Computed values

| crystal | symmetry | case | theory | remark | result | experiment |
|---|---|---|---|---|---|---|
| Zr2S3 | R-3 | (11-20) surface, 12.3 Å film | HISS | doubtful: it includes the strain energy of another functional's geometry | surface energy γ 0.81 J m⁻² | - |
| MnCuGa | P-62m, no. 189 | (10-10) facet, 20.1 Å thick layer | r²SCAN+rVV10 | doubtful: it includes the strain energy of another functional's geometry | surface energy γ 1.61 J m⁻² | - |
| SrCu2Se2 | P-3m1, no. 164 | (11-20) facet, 4.1 Å thick layer | r²SCAN+D3(BJ) | - | electron affinity 2.29 eV | - |
| Sr2ZnPBi | P21/m, no. 11 | - | N12 | - | mean atomic volume 30.2 Å³/atom | - |
| In2Al2BAs3P2 | Cm, no. 8 | - | HSE06 hybrid DFT | - | volumetric mass density 4.476 g/cm^3; ⟨dNN⟩ 2.307 Å; a-axis lattice constant 12.86 Å; b lattice parameter 3.898 Å; unit-cell edge length c 9.749 Å; lattice parameter β (conventional cell) 118.1 ° | - |
| SnGeTe3 | P-31m | neutral Te-on-Sn antisite, 30-atom cell | r²SCAN+rVV10 | - | near-Fermi-level density of states (DOS, window half-width ≈ 0.4 eV) 0.278 states/eV per atom | - |
| SrSnS2 | P21/m, no. 11 | (100) facet, 4.2 Å thick layer | HSE06 hybrid DFT | - | calculated band gap 2.71 eV | - |
| Zn2Cd4S5Se | P1 | - | PET-OMAD-S (machine-learned potential) | - | polycrystalline transverse sound velocity 2.089 km/s; ΘD (elastic) 244.9 K | - |
| NbWS2Te2 | - | sheet | r2SCAN meta-GGA | - | near-Fermi-level density of states (DOS, window half-width ≈ 0.4 eV) 0.510 states/eV per atom | - |
| MgCd3Te4 | Pmm2 | Mn substituting for Cd (site 1 of 2), 1 in 12 | SOGGA11 | doubtful: it includes the strain energy of another functional's geometry | energy of substitution 0.37 eV | - |
| V2TiO5 | Cmcm | (001) surface, 9.7 Å film | HSE06 hybrid DFT | - | ⟨dNN⟩ 1.881 Å; film thickness (nucleus to nucleus) 7.957 Å; shortest interatomic distance d_min 1.764 Å | - |
| IrRhP4 | Pc, no. 7 | - | DFT (PBEsol) | - | E_form -0.76 eV per atom | - |
| MnSn | P6/mmm, no. 191 | (10-10) facet, 12.3 Å thick layer | DFT (PBEsol) | - | surface energy γ 1.45 J m⁻² | - |
| MgPb3S4 | R-3m, no. 166 | (11-20) facet, 4.0 Å thick layer | HSE06 hybrid DFT | - | electron affinity 2.49 eV | - |
| La2Pd3AuSb4 | C222 | - | r2SCAN meta-GGA | doubtful: the k-mesh, or the interpolation on it, may be too coarse | a-axis lattice constant 6.677 Å; b lattice parameter 6.712 Å | - |
| Ga4TeSeS2 | Pm, no. 6 | isolated sheet, thickness 1 layer | rVV10 | doubtful | electron affinity 4.17 eV | - |
| Ca2LaAgF8 | I4/mmm | Sr substituting for Ca, 1 in 4 | HSE06 hybrid DFT | - | calculated widest DOS gap near the Fermi level EF 5.562 eV; calculated energy gap between occupied and unoccupied states 5.562 eV | - |
| Ag2GeS2Se | Cmc21, no. 36 | (110) facet, 12.0 Å thick layer | r²SCAN+SOC | doubtful: it includes the strain energy of another functional's geometry | surface energy γ 0.29 J m⁻² | - |
| CuAu-I-type MnPd | - | vanadium at the palladium position, 1-in-16 replacement | DFT (PBEsol) | doubtful: it relaxed to a cell whose proportions differ from the given one's by over 8% | near-Fermi-level density of states (DOS, window half-width ≈ 0.4 eV) 0.713 states/eV per atom; near-EF spin polarization 9.10 %; total spin magnetic moment of the cell 2.776 μ_B; maximum site-projected spin moment 3.651 μ_B | - |
| Hf4GaSnN2 | P-6m2 | (11-20) surface, 6.4 Å film | HSE06 hybrid DFT | - | near-Fermi-level density of states (DOS, window half-width ≈ 0.2 eV) 0.395 states/eV per atom | - |
| Ta2Si | I4/mcm | Ti substituting for Si, 1 in 8 | r2SCAN meta-GGA | - | near-Fermi-level density of states (DOS, window half-width ≈ 0.4 eV) 0.673 states/eV per atom | - |
| Cu3Zn | I4/mmm, no. 139 | point defect Ag_Cu (site 2 of 2), 1-in-24 replacement | r2SCAN meta-GGA | - | near-Fermi-level density of states (DOS, window half-width ≈ 0.4 eV) 0.264 states/eV per atom | - |
| Fe3Si4 | C2/m, no. 12 | (010) facet, 9.0 Å thick layer | HISS | - | calculated band gap 0.00 eV | - |
| InSnI3 | Cmcm, no. 63 | - | r2SCAN meta-GGA | - | calculated widest DOS gap near the Fermi level EF 1.720 eV; calculated energy gap between occupied and unoccupied states 1.720 eV | - |
| Ti6Pt7Al16 | Fm-3m, no. 225 | point defect Zr_Ti, 1-in-6 replacement | HSE06 hybrid DFT | - | energy of substitution -0.58 eV | - |
| CoCu3Al4 | P4/mmm | - | SOGGA | - | near-Fermi-level density of states (DOS, window half-width ≈ 0.4 eV) 0.297 states/eV per atom; near-EF spin polarization -9.10 %; maximum site-projected spin moment 0.487 μ_B | - |
| LaCuGa | P31m | neutral H interstitial, 27-atom cell, from the pure elements | PET-OMat-S (machine-learned potential) | - | E_f -0.53 eV | - |
| BeZnS2 | P-4m2, no. 115 | point defect Te_S, 1-in-16 replacement | GW (G0W0 from HSE06) | - | calculated widest DOS gap near the Fermi level EF 3.928 eV; calculated energy gap between occupied and unoccupied states 3.928 eV | - |
| CoAgCu4 | P4mm | (110) surface, 7.3 Å film | DFT (PBEsol) | - | near-Fermi-level density of states (DOS, window half-width ≈ 0.2 eV) 0.631 states/eV per atom; maximum site-projected spin moment 1.779 μ_B | - |
| zinc-blende GaP | F-43m | - | HSE06 hybrid DFT | - | calculated widest DOS gap near the Fermi level EF 2.259 eV; calculated energy gap between occupied and unoccupied states 2.259 eV | band gap = 2.2 eV (surface-barrier photoresponse) |
| In4Ga4SeTe7 | Pm | neutral In-on-Ga antisite (site 2 of 4), 32-atom cell | HSE06+D3(BJ) | - | calculated widest DOS gap near the Fermi level EF 0.972 eV; calculated energy gap between occupied and unoccupied states 0.972 eV | - |
| CaMnRuGe2 | I-4m2, no. 119 | - | DFT (PBEsol) | - | lowest zone-center optical phonon frequency (negative if imaginary) 114.4 cm^-1 | - |